compound; symmetry; case; method; remark; result; experiment
tetragonal AlMg2NaTe4; I-42m, No. 121; under 1.5 GPa; DD-RSH-CAM; -; theoretical band gap 3.46 eV; -
triclinic SiO2; P1, No. 1; -; HSE; -; volume 17.1 Å³ per atom; volume 14.74 Å³/atom (diffraction)
trigonal SrBaSeSO8; P3m1, No. 156; -1% equibiaxial strain in (10-10); HSE; -; theoretical smallest direct gap 6.237 eV; -
orthorhombic CdZn2Te3; Cmc2_1, No. 36; -; GGA-PBEsol; -; bulk modulus 47 GPa; -
tetragonal InPt4Cd3; I4/mmm, No. 139; -; r²SCAN; -; "density 14.94 g/cm³; mean distance to the nearest neighbour 2.843 Å; lattice constant a 4.222 Å; lattice constant c 15.37 Å; mean distance from the In site to its 12 nearest neighbours 2.886 Å"; -
1T-VSe2; P-3m1, No. 164; -1% uniaxial deformation along [0001]; r2SCAN+D3(BJ); without LO-TO splitting; highest zone-center phonon frequency 316 cm⁻¹; -
tetragonal AgRhCa2N; P4/mmm, No. 123; -; HSE; without LO-TO splitting; highest zone-center phonon frequency 759 cm⁻¹; -
monoclinic Y5Ge; C2/m, No. 12; -; OFR2; doubtful: the average over energy may be far from the value at the Fermi level itself, and can even change the other way; density of states within about 0.2 eV of the Fermi level 1.365 states/eV per atom; -